DFT results

| Compound | Space group | System | measured | Method | Remark | Result |
|---|---|---|---|---|---|---|
| PrBi2O4I | P4/mmm | at 12 GPa | - | PBE+U | - | highest spin magnetic moment among all atomic sites 1.905 Bohr magnetons |
| AuInSb2 | R3m | - | - | revPBE | - | calculated energy band gap 0.00 eV |
| PbAlLa | I41md | - | - | PBEsol | - | calculated energy band gap 0.00 eV |
| NiFeO2 | Imma | - | - | LDA | - | net spin moment 1.42 Bohr magnetons per atom |
| ReO3-type AlF3 | - | (001)-plane biaxial strain: -1% | - | vdW-DF-cx | - | CBM effective mass 0.56 mₑ |
| V2ScAgO6 | P4/mmm | - | - | PBEsol | - | volume 10.4 Å^3/atom |
| Al4Se3S | P3m1 | - | - | PBE+D3(BJ) | - | volume 23.8 Å^3/atom |
| Pb2Cd2AgAu | F222 | - | - | PBE | doubtful | density of states within about 0.2 eV of the Fermi energy 0.371 states/eV per atom |
| Bi2RuAlO6 | C2/m | - | - | PBEsol | - | mean distance d_avg of the 6 nearest atoms from the Ru site 1.971 Å |
| Al2PAs | R3m | biaxially strained by +3% in the (0001) plane, cell otherwise fixed | - | GFN1-xTB (tight binding) | - | E(ε) − E(0) 18.39 meV atom⁻¹; mean in-plane stress σ_∥ (positive = tensile) 4.245 GPa |
| Al2Ga4PAs5 | Cm | - | - | PET-OMat-S (machine-learned potential) | - | compression modulus 64 GPa |
| LiBiSe2 | R-3m | - | - | PBE+D3(BJ) | - | calculated minimum vertical band gap 0.985 eV |
| WSiC2 | P3m1 | at p = 8 GPa | - | PBEsol | - | volume 11.1 Å^3/atom |
| GaAl3 | Cmmm | - | - | PBEsol | without LO-TO splitting | maximum zone-center phonon frequency (no LO-TO splitting) 334 cm-1 |
| Ag3As | Pmm2 | - | - | PBEsol | - | ΔH_f 0.09 eV/atom |
| rocksalt ErSb | Fm-3m | biaxially strained by +2% in the (111) plane, cell otherwise fixed | - | PBE | - | mean nearest-neighbour distance 3.164 Å; shortest Sb–neighbor distance in the first coordination shell 3.164 Å; maximum first-shell bond length around antimony 3.164 Å |
| LaSbFe2O6 | R32 | - | - | r2SCAN | - | net spin moment 0.88 Bohr magnetons per atom |
| PbBrI | F-43m | at p = 4 GPa | - | PBEsol | without LO-TO splitting | maximum zone-center phonon frequency (no LO-TO splitting) 118 cm-1 |
| paraelectric LiNbO3 | R-3c | - | a = 5.138, c = 13.499 Å (diffraction); LiNbO3 (trigonal 3m, R3c): density = 4.64 g/cm³ (single crystal) | PBE | - | unit-cell parameter a 5.223 Å; c 13.79 Å; density 4.523 g/cc; mean nearest-neighbour distance 1.989 Å; shortest Nb–neighbor distance in the first coordination shell 1.996 Å; maximum first-shell bond length around niobium 1.996 Å |
| MnFeCo3Pd3 | P4mm | on the lattice of MnFeCo3Ni3 | - | AM05 | - | calculated energy band gap 0.00 eV |
| Re2LuSiC | Cmcm | - | - | PW91 | - | density of states within about 0.2 eV of the Fermi energy 0.438 states/eV per atom |
| AuBr | P42/ncm | biaxially strained by +2.4% in the (001) plane, cell otherwise fixed | - | PBE+D3 | - | CBM effective mass 0.62 mₑ |
| ZrAl2SrO6 | P4/mmm | at p = 6 GPa | - | PBE | - | hole eff. mass (directional harmonic avg.) 0.784 mₑ |
| Al6AsSb5 | P3m1 | - | - | SevenNet-0 (machine-learned potential) | without LO-TO splitting | maximum zone-center phonon frequency (no LO-TO splitting) 306 cm-1 |
| GeWO5 | I4mm | - | - | PW91 | doubtful | hole eff. mass (directional harmonic avg.) 1.498 mₑ |
| NbS2 | - | two-dimensional (2D) nanosheet | - | PBE | - | work function φ 6.07 eV |
| CrWSiN | Pmm2 | - | - | SevenNet-0 (machine-learned potential) | doubtful: it relaxed to a cell whose proportions differ from the given one's by over 8% | lowest zone-center optical phonon frequency (negative if imaginary) 84.97 cm-1 |
| PtPdNi4 | R-3m | - | - | RPBE | - | density of states within about 0.2 eV of the Fermi energy 1.707 states/eV per atom; spin polarisation near the Fermi level -37.55 %; highest spin magnetic moment among all atomic sites 0.536 Bohr magnetons |
| ReMoSe4 | P21/m | - | - | PBE+D3(BJ) | - | unit-cell parameter a 5.896 Å; b 3.263 Å; c 12.57 Å; density 8.256 g/cc; mean nearest-neighbour distance 2.516 Å; β (conventional cell) 95.89 deg |
| Cu2NbTi | P4mm | - | - | PBEsol | - | ΔH_f -0.01 eV/atom |
| YAl2N3 | Cmc21 | - | - | PBEsol | - | hole eff. mass (directional harmonic avg.) 1.280 mₑ |
| CaSrO2 | R-3m | - | - | r2SCAN | - | lowest zone-center optical phonon frequency (negative if imaginary) 140.2 cm-1 |